Crystal, Space group, System, Theory, Volume [A^3/atom], expt.
Sr2CaMoO6, Fm-3m, at 8 GPa, DFT-PBEsol, 13.2, Sr2CaMoO6 (P21/c) at ambient pressure: volume = 13.79 Å³/atom (diffraction)